Computed values

Formula; Symmetry; Case; Method; Remark; Result; measured
monoclinic In₄AlP₄Sb; No. 8; -; MACE-MPA-0 (machine-learned potential); without LO-TO splitting; highest optical phonon frequency at Γ 405 cm-1; -
orthorhombic Pt₂GeSi; No. 26; (010) surface plane, 6.1 Å thick layer; DFT (r2SCAN); -; work function 4.80 eV; -
2H-WSSe; P63mc; -; rev-vdW-DF2; -; theoretical lowest direct band-gap energy E_dir 1.722 eV; WSSe (alloy, P63/mmc): optical gap = 1.77 eV (1 layer, micro-photoluminescence peak)
ZrTaTe4; P-3m1; Nb substituting for Ta, 1 in 4; PET-OMat-S (machine-learned potential); doubtful: it includes the strain energy of another functional's geometry; ΔE_sub -0.31 eV; -
tetragonal CuAlCr₄S₈; No. 119; chromium-site nickel, 1 in every 8 substituted; DFT-PBE; -; "unit-cell edge length a 7.024 Å; c lattice constant 9.921 Å; average distance from the dopant site to its 6 nearest neighbors 2.366 Å; ΔV/V (per-atom volumes) -1.077 %"; -
orthorhombic Ca₂Sn; No. 62; (001) surface plane, 19.2 Å thick layer; DFT-PBE; -; "mean nearest-neighbour distance 3.218 Å; separation of the film's two opposite outermost atomic planes 18.19 Å; shortest nearest-neighbor distance 3.098 Å"; -
rhombohedral CdGeBr₆; No. 146; atomically thin sheet, 2 monolayers; HSE06@PBE; -; VBM depth below vacuum 7.72 eV; -
orthorhombic TiSnGe₄Si₂O₁₆; No. 25; -; DFT (r2SCAN); -; average distance between Ti and its 6 nearest neighbours 1.947 Å; -
TiMoN2; Pmm2; neutral N vacancy (next to 4 Mo and 2 Ti), 32-atom cell; DFT-PBEsol; -; electronic density of states near the Fermi level (within about 0.4 eV) 0.301 states/eV per atom; -
InGa2Al2Sb5; Cm; neutral In-on-Al antisite (site 1 of 2), 30-atom cell, from the pure elements; PET-OMat-S (machine-learned potential); -; ΔEf 0.10 eV; -
monoclinic ZnWO₄; -; (001) surface plane, 10.0 Å thick layer; DFT-PBE; -; VBM depth below vacuum 7.74 eV; -
rock-salt VC; No. 225; -; DFT-PBEsol; -; electronic density of states near the Fermi level (within about 0.4 eV) 0.538 states/eV per atom; -
BN; P-6m2; sheet, 3 layers; revPBE; -; VBM depth below vacuum 5.67 eV; -
orthorhombic NbMo₂; No. 69; -; DFT-PBE; without LO-TO splitting; highest optical phonon frequency at Γ 229 cm-1; -
CeAsS; P4/nmm; (100) surface, 5.9 Å film; DFT-PBE; -; magnetic moment per atom 0.11 μB/atom; -
Fe2Ni; Immm; (010) surface, 6.8 Å film; DFT-PBEsol; -; "electronic density of states near the Fermi level (within about 0.2 eV) 1.049 states/eV per atom; spin polarization P close to the Fermi level -63.89 %; max. atomic spin moment ms 2.811 Bohr magnetons"; -